Calculated properties

copper indium telluride (C2/m), ε<sub>biax</sub> = +0.5% in the (100) plane by DFT (PBE) => theoretical bandgap 0.00 eV [measured: unstrained CuInTe2 (I-42d): band gap 1.06 eV]
CuCrAsI (R3m) by RPBE => theoretical bandgap 0.00 eV
Al<sub>2</sub>TeSe, freestanding sheet by DFT (PBEsol) => theoretical bandgap 1.48 eV
MgCdZnO<sub>3</sub> (P3m1), ε<sub>biax</sub> = +2% in the (11-20) plane by HSE06@PBE => theoretical bandgap 2.49 eV
BaPbO2 (Pma2), +3% uniaxial strain along [100] by HSE06@PBE => theoretical bandgap 2.39 eV
tungsten sulfoselenide (P-6m2), -2.25% uniaxial deformation along [11-20] by PBE0@PBE => theoretical bandgap 1.61 eV [measured: WSeS (P3m1): optical gap 1.9 eV (film, 1 layer, 0 K, photoluminescence)]
Ge5Si3 (P3m1) by HSE03 => theoretical bandgap 0.81 eV
strontium hafnate (Imma) by SCAN => theoretical bandgap 4.43 eV [measured: SrHfO3 (cubic perovskite, Pm-3m): band gap 6.1 eV]
ZrTaC<sub>2</sub> (Pmm2), ε<sub>biax</sub> = -1% in the (010) plane by DFT (PBE) => theoretical bandgap 0.00 eV
Hf5S7Se3 (P3m1) by PBE+D3(BJ) (remark: doubtful: the gap is so narrow that the bands may be crossed or inverted) => theoretical bandgap 0.10 eV
ZnAs (Pbca) by DFT (PBE) (remark: doubtful: the k-points may have missed a band edge, or a crossing of bands) => theoretical bandgap 0.34 eV [measured: band gap 0.9 eV (diffuse reflectance)]
TiGe (F-43m) by hybrid DFT (HSE06) => theoretical bandgap 0.64 eV
TaNbTiN<sub>3</sub> (Amm2) by DFT (r2SCAN) => theoretical bandgap 0.00 eV
ZnPb<sub>3</sub>O<sub>4</sub> (P4mm), -0.5% uniaxial deformation along [100] by HSE06@PBE => theoretical bandgap 2.34 eV
LiInCl2 (P4/mmm), on the lattice of LiAgCl2 by hybrid DFT (HSE06) => theoretical bandgap 1.73 eV
Pb3ZrTi2O9 (Pmm2), +1% biaxial strain in the (001) plane by WC => theoretical bandgap 2.04 eV
Al2PAs (R3m), -0.5% uniaxial strain along [1-100] by r2SCAN+D3(BJ) => theoretical bandgap 1.64 eV
PbZnSSe (R3m) by PBEsol0 => theoretical bandgap 2.31 eV
TaNb<sub>2</sub>BiO<sub>10</sub> (Amm2) by hybrid DFT (HSE06) => theoretical bandgap 2.96 eV
tricalcium tungstate (R-3), ε<sub>biax</sub> = -2% in the (0001) plane by HSE06@PBE => theoretical bandgap 5.29 eV [measured: unstrained Ca3WO6 (P21/c): band gap 3.6 eV (powder, diffuse reflectance)]
SnGe<sub>3</sub>Si<sub>2</sub>N<sub>8</sub> (Pm), +0.8% uniaxial deformation along [010] by HSE06@PBE => theoretical bandgap 3.60 eV
TiWRu<sub>3</sub>Ni<sub>3</sub> (Pmm2), ε<sub>biax</sub> = +3% in the (100) plane by DFT (PBE) => theoretical bandgap 0.00 eV
molybdenum(VI) oxide, freestanding sheet, isotropic in-plane strain of +1% by WC => theoretical bandgap 1.54 eV
Au<sub>2</sub>IBr (I4<sub>1</sub>md) by HSE06@PBE => theoretical bandgap 2.47 eV